At the HSEsol level, tetragonal Ti₃MoNi₂ in P4/mmm, no. 123 shows a density of states within about 0.4 eV of the Fermi level of 0.726 states/eV per atom. According to RPA@r²SCAN, tetragonal HfIn₂Sn in I4̄m2, no. 119 has an energy of formation of -0.09 eV per atom. According to PBEsol+D3(BJ)-ATM, KRbNaBiF6 in F-43m (on the lattice of KRbNaInF6) has a lowest optical phonon at the zone centre (negative if imaginary) of -118.5 cm⁻¹. According to GGA-PBEsol, monoclinic scandium aluminate in P2₁/m, no. 11 has an elastic Debye temperature of 677.9 K. At the GGA-PBEsol level, tetragonal CdHfN₂ in I4̄2d, no. 122 (remark: without LO-TO splitting) shows a top optical phonon of 758 cm⁻¹. At the HSE level, tetragonal Hf₃Pd₂Zn in P4mm, no. 99 (remark: doubtful: it includes the strain energy of another functional's geometry) shows an energy of formation of -0.56 eV per atom. At the r²SCAN+D3(BJ)-ATM level, monoclinic LiTa₂NbO₈ in Cm, no. 8 shows a mean electronic relative permittivity of 4.274 and a long-wavelength refractive index (mean over directions) of 2.067. At the DFT-LDA level, VCrB2 in Amm2 (at 10 GPa) shows a density of states within about 0.2 eV of the Fermi level of 0.538 states/eV per atom and a mean Fermi velocity of 3.584 10⁵ m/s. According to GGA-PBEsol, wurtz-kesterite copper zinc silicon sulfide (+0.75% biaxial strain parallel to (001)) has a volume of 17.7 Å³ per atom. When unstrained Cu2ZnSiS4 (Pmn21) is measured, the volume is 18.26 Å³/atom (296 K, diffraction). At the Stillinger-Weber (force field) level, hexagonal cadmium sulfide (+1.5% biaxial strain parallel to (112̄0)) shows an energy relative to the unstrained cell of 4.583 meV/atom and a mean in-plane stress, positive in tension of 1.913 GPa. At the GGA-PBEsol level, monoclinic BaSr₂Ca₂Te₅ in C2/m, no. 12 shows a mean distance from Ca to its 6 nearest neighbours of 3.211 Å and a mean distance from Sr to its 6 nearest neighbours of 3.294 Å. At the r²SCAN level, tetragonal AlIrZn₂ in I4̄m2, no. 119 shows a density of states within about 0.2 eV of the Fermi level of 0.288 states/eV per atom, a mean Fermi velocity of 6.353 10⁵ m/s, a Drude plasma energy (mean over directions) of 5.012 eV, a Drude plasma energy (in the basal plane) of 5.401 eV, a Drude plasma energy (along c) of 4.126 eV and a resistivity times mean free path, ρλ (mean over directions) of 13.59 10⁻¹⁶ Ω m². At the HSE level, monoclinic K₅AuCl₄ in C2/m, no. 12 shows a calculated smallest direct gap of 3.948 eV. At the r²SCAN+rVV10 level, trigonal NbMo₂Se₂Te₄ in P3m1, no. 156 (at 1.5 gigapascals) shows a lattice constant a of 3.491 Å, a lattice constant c of 20.65 Å, a density of 7.262 g/cm³, a mean distance to the nearest neighbour of 2.672 Å, a shortest distance from Mo to its first shell of neighbours of 2.703 Å and a longest distance from Mo to its first shell of neighbours of 2.711 Å. At the PET-OMat-S (machine-learned potential) level, orthorhombic Ca₂Zn₄B₄ON in Cmmm, no. 65 (remark: without LO-TO splitting) shows a top optical phonon of 1382 cm⁻¹. According to DFT-LDA, modified-fluorite ruthenium dioxide has a density of states within about 0.4 eV of the Fermi level of 0.554 states/eV per atom.